C3H4KN3O4 (C2/m): theory against experiment

### Volume
| source | value | notes |
|---|---|---|
| r2SCAN+rVV10 | 10.06 Å³/atom | calculated |
| expt. | 10.49 Å³/atom | 150 K, diffraction |